Crystal & Symmetry & Case & Method & Remark & Result & measured \\
\hline
Cd$_{2}$Mg$_{5}$O$_{7}$ & I4/mmm & -3% isotropic strain within the (001) plane & DFT (PBE) & - & cell volume per atom 10.7 Å³/atom & - \\
MgSe$_{2}$Sn & P4mm & - & DFT-LDA & - & E$_{form}$ -0.56 eV per atom & - \\
FPSn & P-6m2 & - & WC & - & frequency of the lowest Γ-point optical mode (negative values denote imaginary frequencies) -90.75 1/cm & - \\
rhombohedral Bi$_2$FeAlO$_6$ & #146 & - & DFT (PBE) & doubtful & electron band mass 8.00 mₑ & - \\
niobium & - & - & vdW-DF-cx & - & cell volume per atom 17.8 Å³/atom & volume 18.07 Å³/atom (diffraction) \\
nickel monosilicide & Pmmn & uniaxial strain ε = +2.4% along [010] & MACE-MPA-0 (machine-learned potential) & doubtful: it relaxed to a cell whose proportions differ from the given one's by over 8% & frequency of the lowest Γ-point optical mode (negative values denote imaginary frequencies) 150.8 1/cm & - \\
NaBi & P4/mmm & at 1 GPa & revPBE & - & mean density of states in a window of roughly ±0.2 eV centred on E$_{F}$ 0.377 states/eV per atom; Fermi velocity averaged over the Fermi surface 10.20 10⁵ m/s & - \\
HfPtS$_{4}$ & P2/m & -2% isotropic strain within the (100) plane & PBE+D3(BJ) & - & distance from sulfur to the furthest atom in its first coordination sphere 2.527 angstrom; ε$_{zz}$ (z normal to the (100) plane) 1.707 % & - \\
HgO & P3221 & - & PBEsol+D3(BJ)-ATM & - & cell volume per atom 15.7 Å³/atom & HgO (Imm2): volume 16.13 Å³/atom (diffraction) \\
trigonal Re$_2$S$_3$Te & #156 & - & PBE+D3(BJ) & - & cell volume per atom 18.7 Å³/atom & - \\
Mo3SnS8 & Pmm2 & +2.4% biaxial strain in the (010) plane & PBE+D3(BJ) & - & strain-induced change in total energy 13.45 meV atom⁻¹; avg. in-plane stress (+ = tension) 4.842 GPa & - \\
Ag$_{3}$CrO$_{3}$ & P4$_{2}$/mnm & - & PBE+U & - & maximum spin magnetic moment on a single atom 2.920 μ_B & - \\
ordered Ge$_{0.25}$Si$_{0.75}$O$_{2}$ & C2 & +1% isotropic strain within the (001) plane & DFT (PBEsol) & - & electron band mass 0.60 mₑ & - \\
Al$_{5}$NiRh$_{4}$ & P4/m & - & DFT (PBEsol) & - & cell volume per atom 12.9 Å³/atom & - \\
NbWAl10 & P312 & -1.5% biaxial strain in the (0001) plane & DFT (PBEsol) & - & cell volume per atom 15.2 Å³/atom & - \\
AlGaInN$_{3}$ & P3m1 & uniaxial strain ε = +2.4% along [11-20] & DFT (PBEsol) & - & hole effective mass m$_{h}$* harmonically averaged over directions 0.542 mₑ; strain-induced change in total energy 4.771 meV atom⁻¹; uniaxial stress σ (positive in tension) 5.188 GPa & - \\